First-principles data

With r2SCAN meta-GGA, we obtain for hexagonal MoRhP (P-62m) a volume of 13.6 Å³/atom. With HSE06 hybrid DFT, we obtain for rhombohedral Sc2(BO3)F3 (R32) a computed least direct gap of 7.05 eV, a density of 3.34 g/cm³ and an energy above competing phases of 22 meV/atom. With HSE06 hybrid DFT, we obtain for orthorhombic TlSrBr3 (Cmcm) a computed band gap of 4.46 eV. With r2SCAN meta-GGA, we obtain for Ti2Nb3Ga3 (P63/mcm) a density of 7.35 g/cm³, an energy above competing phases of 56 meV/atom, a cohesive energy of 5.06 eV/atom and a states at Fermi level of 0.77 per eV per atom. Calculations on rhombohedral Na3ScO2(N3)2 (R-3m) with r2SCAN meta-GGA yield a volume of 12.3 Å³/atom. With r2SCAN+rVV10, we obtain for monoclinic K3BP2 (C2/c) a volume of 28.3 Å³/atom. Measurements on it find a volume of 29.20 Å³/atom (diffraction). Calculations on tetragonal LuBiO2Cl2 (P4mm) with r2SCAN meta-GGA yield a magnetic moment of 0.00 μB/atom. Calculations on CeMgAg2 (Fm-3m) with DFT (PBE) yield a bulk modulus of 54 GPa.